First-principles data

| formula | symmetry | case | expt. | functional | remark | result |
|---|---|---|---|---|---|---|
| Nb-Cu compound NbCu | R-3m | - | - | SevenNet-0 (machine-learned potential) | - | C11 153.2 GPa; C12 134.8 GPa; C13 105.2 GPa; C33 274.9 GPa; C44 30.42 GPa |
| NaBiNb2O6 (sodium bismuth niobium oxide) | P4mm | - | - | MACE-MPA-0 (machine-learned potential) | - | C11 183.9 GPa; C12 107.2 GPa; C13 84.89 GPa; C33 230.6 GPa; C44 24.05 GPa |
| PbCdTe2 (lead cadmium telluride) | R3m | - | - | SevenNet-l3i5 (machine-learned potential) | - | C11 34.71 GPa; C12 22.17 GPa; C13 21.13 GPa; C33 43.95 GPa; C44 0.21 GPa |
| SrAl2TiO6 (strontium aluminum titanium oxide) | P4/mmm | - | - | rigid-ion Morse (force field) | - | C11 207.1 GPa; C12 224.1 GPa; C13 131.5 GPa; C33 314.6 GPa; C44 36.40 GPa |
| LaLuO3 | P3m1 | - | - | DFT-PBE | doubtful: the cell is unstable against strain in DFT | C11 205.4 GPa; C12 141.2 GPa; C13 77.25 GPa; C33 141.6 GPa; C44 62.26 GPa |
| CeOSe | F-43m | - | - | DFT-PBEsol | doubtful: the cell is unstable against strain in DFT | C11 149.3 GPa; C12 67.50 GPa; C44 -993.7 GPa |
| AuBiO2 (gold bismuth oxide) | P4mm | - | - | SevenNet-l3i5 (machine-learned potential) | doubtful: it relaxed to a cell whose proportions differ from the given one's by over 8% | C11 41.06 GPa; C12 41.38 GPa; C13 -0.71 GPa; C33 43.90 GPa; C44 -8.09 GPa |
| ZnSnO2 (zinc tin oxide) | P4mm | - | - | MACE-MPA-0+D3(BJ) (machine-learned potential) | doubtful: the cell is unstable against strain in DFT | C11 101.2 GPa; C12 63.92 GPa; C13 6.49 GPa; C33 17.64 GPa; C44 -1.97 GPa |
| fcc Fe | Fm-3m | - | C11 154 GPa (fcc, 1428 K), C12 122 GPa (γ (fcc), single crystal, 1428 K, adiabatic, approximate); Fe (Im-3m): longitudinal speed of sound 5.9 km/s (isotropic material); Fe (α): Poisson's ratio 0.29 (298 K, isotropic solid) | DFT-PBE | not the ground state; doubtful | C11 337.8 GPa; C12 148.7 GPa; VRH Poisson's ratio 0.228; isotropic aggregate VP 6.738 km/s |
| CdZrN2 (cadmium zirconium nitride) | R-3m | - | - | MACE-MPA-0 (machine-learned potential) | - | C11 312.2 GPa; C12 137.1 GPa; C13 103.1 GPa; C33 214.5 GPa; C44 2.38 GPa |
| Ti-Ta compound Ti3Ta2 | P3m1 | - | - | EAM (force field) | - | C11 -77.46 GPa; C12 338.7 GPa; C13 66.01 GPa; C33 207.0 GPa; C44 2.49 GPa |
| 2H-CuGaO2 | - | - | - | DFT (LDA) | doubtful | C11 266.5 GPa; C12 95.26 GPa; VRH Poisson's ratio 0.339; isotropic aggregate VP 6.506 km/s |
| Hf2P2S | P-3m1 | - | - | PET-OMat-S+D3(BJ) (machine-learned potential) | - | C11 62.01 GPa; C12 47.17 GPa; C13 74.66 GPa; C33 167.3 GPa; C44 -14.54 GPa |
| antiperovskite Fe3ZnC | - | - | - | DFT-PBEsol | doubtful | C11 468.2 GPa; C12 128.1 GPa; VRH Poisson's ratio 0.291; isotropic aggregate VP 7.150 km/s |
| Hf-Sn compound Hf3Sn | Fm-3m | - | - | PET-OMat-S (machine-learned potential) | doubtful: the cell is unstable against strain in DFT | C11 96.08 GPa; C12 111.7 GPa; C44 42.33 GPa |
| AgHF2 | R-3m | - | - | DFT-PBEsol | - | C11 46.23 GPa; C12 42.10 GPa; C13 49.69 GPa; C33 71.59 GPa; C44 3.51 GPa |
| Li6HgO4 (lithium mercury oxide) | P4_2/nmc | - | - | DFT-PBE | doubtful: the cell is unstable against strain in DFT | C11 113.0 GPa; C12 72.70 GPa; C13 41.01 GPa; C33 144.6 GPa; C44 -8.45 GPa |
| HfH2 | Fm-3m | on the lattice of TiH2 | - | PET-OMat-S (machine-learned potential) | - | C11 216.6 GPa; C12 310.3 GPa; C44 -24.30 GPa |
| Ni-Re-Sn compound Ni2ReSn | Fm-3m | - | - | DFT-PBEsol | doubtful: the cell is unstable against strain in DFT | C11 198.3 GPa; C12 228.9 GPa; C44 86.25 GPa |
| B2NP | P-6m2 | - | - | PET-OMat-S+D3(BJ) (machine-learned potential) | - | C11 425.0 GPa; C12 244.7 GPa; C13 -7.79 GPa; C33 31.13 GPa; C44 -0.38 GPa |
| In3Cl2I | P-6m2 | - | - | MACE-MPA-0 (machine-learned potential) | - | C11 17.99 GPa; C12 21.19 GPa; C13 15.76 GPa; C33 30.86 GPa; C44 4.98 GPa |
| Ag3Cu3GaSb (silver copper gallium antimonide) | R3m | - | - | PET-OMat-S (machine-learned potential) | - | C11 118.9 GPa; C12 82.50 GPa; C13 58.04 GPa; C33 71.19 GPa; C44 -27.09 GPa |
| Ga2CO | R-3m | - | - | MACE-MPA-0 (machine-learned potential) | - | C11 283.5 GPa; C12 145.0 GPa; C13 109.5 GPa; C33 330.4 GPa; C44 -21.90 GPa |
| cubic NbN | - | constrained to the HfN lattice | unstrained NbN (Fm-3m): C11 608 GPa (295 K, neutron scattering), Poisson's ratio 0.26 (sound velocity); unstrained NbN (hexagonal epsilon-NbN, P63/mmc): longitudinal speed of sound 8.77 km/s (ceramic, 300 K, ultrasonic interferometry) | DFT-PBEsol | doubtful | C11 450.8 GPa; VRH Poisson's ratio 0.297; isotropic aggregate VP 6.798 km/s |